Calculated properties

Compound, Symmetry, Case, lab value, Functional, Remark, Result
Hg3S2Se, Cm, -, -, GGA-PBEsol, -, volume 26.5 Å³ per atom
Na3AsS4, P-42_1c, "(001) facet, t_film = 14.4 Å", -, rev-vdW-DF2, doubtful: it includes the strain energy of another functional's geometry, surface energy 0.41 J/m²
LaTaO4, P2/c, -, -, GGA-PBEsol, -, mean distance from La to its 8 nearest neighbours 2.490 Å
CdZn4Se5, Cm, "I substituting for Se (site 5 of 5), 1 in 15", -, GGA-PBEsol, "doubtful: the moment doesn't fit the electron count, so bands are partly filled on this k-mesh", net spin moment of the cell 0.540 μB; largest spin moment on one atom 0.019 μB
In2GaAs3, I-4m2, "(100) facet, t_film = 6.3 Å", -, HSE, -, theoretical band gap 0.81 eV
CoNi3Si8, Cmmm, "Mn atom occupying a Ni lattice site (MnNi) (site 1 of 2), substitution level 1/6", -, GGA-PBE, doubtful: it includes the strain energy of another functional's geometry, substitution energy 0.42 eV
VO2(R), -, "(100) facet, t_film = 11.5 Å", VO2 (P21/c): work function = 4.81 eV, GGA-PBE, -, work function 5.78 eV
luzonite-type InGa3N4, -, -, -, PET-OMat-S+D3(BJ) (machine-learned potential), -, volume 12.5 Å³ per atom
GeSiO4, C222_1, -, -, GGA-PBEsol, -, volume 14.5 Å³ per atom
SC16 AlAs, -, "(001) facet, t_film = 13.9 Å", -, r²SCAN, -, surface energy 0.65 J/m²
Pt3Se2Te4, Cm, "neutral Se vacancy defect (VSe) (site 2 of 2), 27 atoms/cell", -, r²SCAN, -, density of states within about 0.4 eV of the Fermi level 0.303 states/eV per atom
AlB2-type VB2, -, -, -, LDA, -, density of states within about 0.4 eV of the Fermi level 0.411 states/eV per atom
Si2GeSn, Cm, -, -, GGA-PBE, -, density of states within about 0.4 eV of the Fermi level 0.108 states/eV per atom
PtSn4, Ccce, -, "a = 6.426, b = 11.381, c = 6.397 Å (diffraction, on the paper's own axes)", r²SCAN, -, lattice constant a 6.482 Å; lattice constant b 11.51 Å; lattice constant c 6.431 Å; density 9.272 g/cm³; mean distance to the nearest neighbour 2.799 Å; shortest distance between two atoms 2.799 Å
InGa2As3, P1, "neutral Ga vacancy defect (VGa) (site 3 of 4), 24 atoms per supercell, pure elements as reference", -, GGA-PBE, doubtful: it includes the strain energy of another functional's geometry, formation energy 2.32 eV
Ti2ZnSi, Pmmm, -, -, GGA-PBEsol, -, elastic Debye temperature 462.0 K